DFT results

Cr3Si-type Nb3Sb ((111) in-plane biaxial strain of +1%) was studied in r2SCAN, where its DOS near E_F (about ±0.2 eV) equals 0.544 states/eV per atom, its strain energy per atom equals 3.125 meV atom⁻¹ and its mean biaxial stress (tension positive) equals 2.689 GPa.
In3AlO6 (Cm) (lattice fixed to that of Ga3AlO6) was studied in PBEsol, where its calculated band gap equals 0.96 eV.
Experimentally, PbTe (Fm-3m) has a smallest direct gap of 0.32 eV (rocksalt, 300 K, direct). Within GW (G0W0 from PBEsol), rocksalt PbTe (Fm-3m) is found to have a calculated E_g^dir of 1.150 eV.
Within r2SCAN, CoPt2Ni2Si4 (P3m1) (uniaxial [0001] strain of +0.5%) is found to have a DOS near E_F (about ±0.2 eV) of 0.456 states/eV per atom.
Within PBE, RuNiSi2 (Pmn21) is found to have a ρ_calc of 6.894 g/cm³, a mean nearest-neighbor separation of 2.353 angstrom, a unit cell dimension a of 3.048 angstrom, a lattice constant b of 5.463 angstrom, a lattice parameter c of 6.247 angstrom and an avg. NN distance at the Ru site (10 neighbors) of 2.596 angstrom.
Within PET-OMAD-S (machine-learned potential), ScPdSb (F-43m) (lattice fixed to that of ScNiSb) is found to have a compression modulus of 185 GPa.
Within PET-OMAD-S (machine-learned potential), Al3P2As (P3m1) is found to have a stiffness matrix element C44 of 34.99 GPa.
Ta2Rh (I4/mcm) (lattice fixed to that of Zr2Rh) was studied in PBEsol, where its DOS near E_F (about ±0.2 eV) equals 0.969 states/eV per atom.
Measurements on unstrained HfO2 (P21/c) find a volume of 11.53 Å³/atom (diffraction). Within PBE, monoclinic HfO2 (P21/c) ((001) in-plane biaxial strain of -2%) is found to have a mean atomic volume of 11.6 A^3/atom.
Within PBE, NbTi3Si4 (Pmmm) ((100) in-plane biaxial strain of -0.75%) is found to have a mean atomic volume of 14.8 A^3/atom.
Within r²SCAN+rVV10, Sr2ZrRuO6 (P4/mmm) (at 8 GPa) is found to have a spin polarization near the Fermi level of -90.70 %.
Within PBE, TiSiC2 (P63mc) (+1.6% biaxial strain in the (11-20) plane) is found to have a strain along the (11-20) plane normal of -0.876 %.
MnNbSe4 (P-6m2) was studied in LDA, where its net magnetization equals 0.20 Bohr magnetons per atom.
When Ni2Si (Pnma) is measured, the formation enthalpy is -34.1 kcal/mol (orthorhombic, 298 K). Within PBE, Ni2Si (Pnma) (remark: doubtful: it includes the strain energy of another functional's geometry) is found to have an enthalpy of formation of -0.51 eV atom⁻¹.
Within PBE, HfVGe2 (R-3m) is found to have an enthalpy of formation of -0.23 eV atom⁻¹.
MnMoN2 (P-6m2) (at 6 GPa) was studied in SevenNet-l3i5 (machine-learned potential), where its mean atomic volume equals 9.3 A^3/atom.
hexagonal Na3Sb (uniaxial [1-100] strain of +2%) was studied in r2SCAN, where its strain energy per atom equals 1.139 meV atom⁻¹ and its uniaxial stress σ (positive in tension) equals 0.712 GPa.
GaBP2 (R3m) (+1% biaxial strain in the (0001) plane) was studied in r2SCAN, where its calculated band gap equals 0.84 eV.
Within vdW-DF-C09, RbVCrO6 (Imma) is found to have a calculated E_g^dir of 1.052 eV.
KNiF3 (I4/mcm) was studied in r2SCAN (remark: not the ground state), where its net magnetization equals 0.40 Bohr magnetons per atom.
In experiments on unstrained SrTiO3 (Pm-3m), the band gap is 3.2 eV (bulk). tausonite (SrTiO3) (uniaxial [001] strain of -1%) was studied in GW (G0W0 from PBE), where its calculated band gap equals 3.30 eV.
A sheet of CuCl2 was studied in PBE, where its mean nearest-neighbor separation equals 2.282 angstrom, its thickness t measured between outermost atomic centres equals 2.743 angstrom, its shortest bond length from Cu to its first coordination sphere equals 2.282 angstrom and its longest center-to-vertex distance in the Cu coordination polyhedron equals 2.282 angstrom.
LiV2O4 spinel ((001) in-plane biaxial strain of -1.5%) was studied in PBEsol, where its net magnetization equals 0.38 Bohr magnetons per atom.
Within MACE-MPA-0 (machine-learned potential), LuScZr2O7 (Imma) (remark: without LO-TO splitting) is found to have a highest phonon wavenumber at q = 0 (without LO–TO splitting) of 769 1/cm.
In the lab, ZnO (F-43m) shows a band gap of 3.27 eV (zinc blende). Within HSE06, ZnO (F-43m) is found to have a calculated band gap of 2.23 eV.
Within PBEsol, SnGeS2 (R-3m) (lattice fixed to that of SnGeSe2) is found to have a calculated band gap of 0.00 eV.
Li3Co2NiO6 (C2/m) (+0.8% biaxial strain in the (001) plane) was studied in PBEsol, where its unit cell dimension a equals 12.58 angstrom, its lattice constant b equals 2.831 angstrom, its lattice parameter c equals 5.611 angstrom, its ρ_calc equals 5.003 g/cm³, its mean nearest-neighbor separation equals 1.936 angstrom and its shortest bond length from Li to its first coordination sphere equals 2.016 angstrom.
Within RPBE, Lu2AuAlSe5 (P3m1) (at 2 GPa) is found to have a DOS near E_F (about ±0.2 eV) of 0.149 states/eV per atom.
GaInPSb (Pmm2) ((001) in-plane biaxial strain of +2%) was studied in WC, where its strain energy per atom equals 5.494 meV atom⁻¹ and its mean biaxial stress (tension positive) equals 1.558 GPa.
Within PET-MAD-S 1.6 (machine-learned potential), GaAlNP (R3m) (at 2.5 GPa) (remark: without LO-TO splitting) is found to have a highest phonon wavenumber at q = 0 (without LO–TO splitting) of 696 1/cm.
Ag2PbO2 (C2/c) ((001) in-plane biaxial strain of +3%) was studied in CHGNet 0.3.0 (machine-learned potential), where its strain energy per atom equals 2.837 meV atom⁻¹ and its mean biaxial stress (tension positive) equals 0.675 GPa.
Within PBEsol, Ta2O5 (Pmmn) (+2.25% [010] uniaxial strain, lateral dimensions fixed) is found to have an electron band mass of 0.42 m_e.